First-principles data

Within GGA-PBEsol, Tm2Ni4InGa in Pmm2 is found to have a ΔH_f of -0.54 eV per atom.
Within GGA-PBE, the (001) facet of SrY4In5 in No. 123 (terminated at a different atomic plane) is found to have a γ_surf of 0.76 J/m2.
Within PBEsol, Si: the Si(001) surface with 1 B, 2 Cl and 2 H added, structure dbf428 is found to have a net change in energy since the start of 0.21 eV.
Within B3LYP-D3(BJ), the (HF)2(HCl)2(H2S) system under study is found to have a Δr_max(H–F) of 4.32 pm.
In the lab, LiNbO2 (P63/mmc) shows a volume of 9.66 Å³/atom (diffraction). Within r²SCAN, LiNbO2 in P63/mmc is found to have an average volume per atom of 9.5 Å^3/atom.
Within r²SCAN, KSr2PdH5 in No. 140 is found to have a ρ_calc of 3.74 g/cm3, a formation energy ΔE_cp relative to the most competing phases of 33 meV per atom and a cohesive energy per atom of 2.77 eV per atom.
spinel Sn2GeN4 was studied in HSE, where its calculated direct band gap equals 2.02 eV.
Within HSE, NaGe2N3 in No. 8 is found to have a calculated direct band gap of 3.75 eV.
In experiments on CuAlS2 (I-42d), the volume is 18.57 Å³/atom (diffraction). chalcopyrite CuAlS2 in I-42d was studied in r²SCAN, where its average volume per atom equals 18.4 Å^3/atom.
Within r²SCAN, Sr3Pd2As2 in No. 44 is found to have a ΔH_f of -1.04 eV per atom.
ZrPS in No. 129 was studied in a learned potential, on a structure that the potential relaxed and DFT didn't, where its volume of the MLFF-optimized structure without DFT optimization equals 16.54 Å^3/atom, its ΔE_f with both energy and relaxation from an ML potential instead of DFT equals -1.441 eV per atom and its MLP-predicted formation energy with respect to competing phases for a structure relaxed by the MLP only, without DFT equals 39 meV per atom.
Within HSE, K2SrBr3Cl in No. 5 is found to have a calculated E_gap of 5.49 eV.
The (01-11) facet of actinium(III) oxide in No. 164 was studied in r²SCAN, where its γ_surf equals 0.71 J/m2.
As measured, ThAl (Cmcm) has a density of 8.111 g/cm³ (X-ray density). Within GGA-PBE, ThAl in No. 63 is found to have a ρ_calc of 8.05 g/cm3, a formation energy ΔE_cp relative to the most competing phases of 22 meV per atom, a cohesive energy per atom of 5.18 eV per atom and an electronic density of states at the Fermi level N(E_F) of 1.04 per eV per atom.
Within r²SCAN, sodium bromate in No. 198 is found to have a self-trapped hole (STH) binding energy of 0.72 eV and an energy of the self-trapped hole level above the valence band maximum of 2.30 eV.
Within r²SCAN, Rb8Sb2O9 in No. 2 is found to have a ΔH_f of -1.59 eV per atom.